First-principles data

With OFR2, we obtain for InPd2Pt6 in Imm2, orthorhombic (+2.25% biaxial strain in the (100) plane) a density of electronic states g(E) within roughly 0.2 eV on either side of the Fermi level of 1.010 states/eV per atom.
Calculations on TaPt2Ni in Pmmn with SCAN yield a density of electronic states g(E) within roughly 0.2 eV on either side of the Fermi level of 0.512 states/eV per atom.
With OFR2, we obtain for 1T-PtSe2 in P-3m1 (+3.6% shear strain between [1-100] and [11-20]) a density of electronic states g(E) within roughly 0.2 eV on either side of the Fermi level of 0.187 states/eV per atom and a Fermi-surface average of v_F of 3.510 10⁵ m/s.
With LDA, we obtain for CdIr2Sc in Fm-3m, cubic (on the lattice of ScIr2In) a density of electronic states g(E) within roughly 0.2 eV on either side of the Fermi level of 0.535 states/eV per atom and a Fermi-surface average of v_F of 5.883 10⁵ m/s.
With LDA, we obtain for CdPRu2 in Cmcm, orthorhombic a density of electronic states g(E) within roughly 0.2 eV on either side of the Fermi level of 0.744 states/eV per atom.
Calculations on CoCu6 in R-3m with LDA yield a density of electronic states g(E) within roughly 0.2 eV on either side of the Fermi level of 0.527 states/eV per atom, a spin polarization near the Fermi level of -35.07 % and a largest atomic spin magnetic moment of 1.415 Bohr magnetons.
With PBEsol, we obtain for Co2Ni2Pt3 in R3m, rhombohedral a density of electronic states g(E) within roughly 0.2 eV on either side of the Fermi level of 1.169 states/eV per atom, a spin polarization near the Fermi level of -64.87 % and a largest atomic spin magnetic moment of 1.939 Bohr magnetons.
With LDA, we obtain for CuP2U in P4/nmm, tetragonal a density of electronic states g(E) within roughly 0.2 eV on either side of the Fermi level of 1.564 states/eV per atom, a spin polarization near the Fermi level of 69.10 % and a largest atomic spin magnetic moment of 1.566 Bohr magnetons.
With PBEsol, we obtain for Co3MoW2 in Pmm2, orthorhombic (at 6 GPa) a density of electronic states g(E) within roughly 0.2 eV on either side of the Fermi level of 1.104 states/eV per atom.
With LAK, we obtain for Pd2PtTl in P4/mmm, tetragonal a density of electronic states g(E) within roughly 0.2 eV on either side of the Fermi level of 0.782 states/eV per atom and a Fermi-surface average of v_F of 3.618 10⁵ m/s.
Calculations on NbWMoSe6 in Cm (at 3 GPa) with mBEEF yield a density of electronic states g(E) within roughly 0.2 eV on either side of the Fermi level of 0.390 states/eV per atom.
Calculations on AlF2MoO in P4/mmm, tetragonal (on the lattice of MoInOF2) with vdW-DF-cx yield a density of electronic states g(E) within roughly 0.2 eV on either side of the Fermi level of 0.587 states/eV per atom.
With vdW-DF-C09, we obtain for NbNi in Pmma, orthorhombic (-1.2% uniaxial strain along [001]) a density of electronic states g(E) within roughly 0.2 eV on either side of the Fermi level of 1.127 states/eV per atom and a Fermi-surface average of v_F of 2.963 10⁵ m/s.
Calculations on Ru3V2Y in P4/mmm, tetragonal with r2SCAN+rVV10 yield a density of electronic states g(E) within roughly 0.2 eV on either side of the Fermi level of 0.790 states/eV per atom.
Calculations on C3Ta2Zr in I4/mmm, tetragonal (-2.4% uniaxial strain along [100]) with r2SCAN yield a density of electronic states g(E) within roughly 0.2 eV on either side of the Fermi level of 0.286 states/eV per atom, an energy difference ΔE with respect to the unstrained lattice of 10.75 meV/atom and a uniaxial tensile stress (negative in compression) of -12.24 GPa.
With OFR2, we obtain for fct FePt (at 2 GPa) a density of electronic states g(E) within roughly 0.2 eV on either side of the Fermi level of 0.599 states/eV per atom, a Fermi-surface average of v_F of 5.381 10⁵ m/s, a spin polarization near the Fermi level of -38.34 % and a largest atomic spin magnetic moment of 2.946 Bohr magnetons. Experiment gives FePt (P4/mmm) an ordered moment of 2.8 μB (for Fe, by neutron diffraction, on a bulk sample).